When tetragonal Al₅Ni₂CoRu₂(110) (P4/mmm) (6.2 Å thick film) is calculated with DFT (r2SCAN), the net moment is 0.06 μB per atom.
We ran GAM on monoclinic Pt₄Co₂Cu₂Fe (Cm) and found that its net moment is 0.94 μB per atom.
When trigonal Ag₃Co₄Ir (P3m1) is calculated with r2SCAN+rVV10, the net moment is 1.01 μB per atom.
When trigonal NiTa₂S₄ (P3̄m1) is calculated with r2SCAN-L, the net moment is 0.18 μB per atom.
When monoclinic IrNa₂O₄(001) (C2/m) (10.4 Å thick film) is calculated with hybrid DFT (HSE06), the net moment is 0.14 μB per atom.
We ran TM on hexagonal Pt₃V(0001) (P6₃/mmc) (8.9 Å thick film) and found that its net moment is 0.20 μB per atom.
We ran DFT (r2SCAN) on Heusler GaCo₂V and found that its net moment is 0.50 μB per atom. As measured, it has a saturation moment per atom of 0.48 μB.
When tetragonal Fe₂YGeP(100) (I4mm) (5.8 Å thick film) is calculated with hybrid DFT (HSE06), the net moment is 1.09 μB per atom.